DFT results

LiBaBi in P4/nmm by vdW-DF -> computed widest gap near the Fermi level 0.499 eV, computed gap between filled and empty levels 0.499 eV
monoclinic ZnAg₂SiS₄ in Pc by LDA -> computed widest gap near the Fermi level 1.468 eV, computed gap between filled and empty levels 1.468 eV [experiment: optical gap 3.28 eV (at an unstated temperature, by diffuse reflectance spectroscopy)]
tetragonal ordered PtS₀.₅Se₀.₅ in P4̄m2, neutral Vac_S, 32-atom simulation cell by HSE06 -> computed widest gap near the Fermi level 1.196 eV, computed gap between filled and empty levels 1.196 eV
ilmenite-type calcium tin oxide by TM -> computed widest gap near the Fermi level 3.190 eV, computed gap between filled and empty levels 3.190 eV [experiment: band gap 4.4 eV (powder, optical absorption)]
cubic ordered ZnSe₀.₂₅Te₀.₇₅ in P4̄3m by RS-DDH -> computed widest gap near the Fermi level 1.983 eV, computed gap between filled and empty levels 1.983 eV
Rb2NaAs in P63/mmc, Sn substituting for As, 1 in 8 by DD-RSH-CAM (remark: doubtful: the cells may be in different spin or electronic states, so their differences needn't come from the stated change) -> computed widest gap near the Fermi level 0.720 eV, computed gap between filled and empty levels 0.720 eV, largest spin moment on one atom 0.494 μB
tetragonal calcium tungsten oxide, Ru_Ca, 25% Ru substitution by HSE06 -> computed widest gap near the Fermi level 2.600 eV, computed gap between filled and empty levels 2.600 eV, net spin moment of the cell 4 μB, largest spin moment on one atom 3.296 μB
barytocalcite Ba₀.₅Ca₀.₅CO₃, P_O (site 4 of 4), site fraction 1/24 by HSE06 -> computed widest gap near the Fermi level 2.656 eV, computed gap between filled and empty levels 2.144 eV, net spin moment of the cell 1 μB, largest spin moment on one atom 0.231 μB
Cs4HClBr2 in P2/m by DD-r2SCANH -> computed widest gap near the Fermi level 6.024 eV, computed gap between filled and empty levels 6.024 eV
monoclinic bismuth selenoiodide (BiSeI) in P2₁/m by r2SCAN+D3(BJ) -> computed widest gap near the Fermi level 1.610 eV, computed gap between filled and empty levels 1.610 eV [experiment: BiSeI (SbSI type, Pnma): band gap 1.32 eV]
SrTa4O11 in P6322, Mn substituting for Ta (site 2 of 2), 1 in 8 by r²SCAN -> computed widest gap near the Fermi level 1.407 eV, computed gap between filled and empty levels 0.355 eV
hexagonal lithium peroxide in P6₃/mmc, Zr_Li (site 2 of 2), site fraction 1/16 by HSE06 -> computed widest gap near the Fermi level 2.677 eV, computed gap between filled and empty levels 1.512 eV, net spin moment of the cell 3 μB, largest spin moment on one atom 0.437 μB [experiment: undoped LiO (P63/mmc): optical gap 3.0 eV (powder, 295 K, UV/Vis diffuse reflectance)]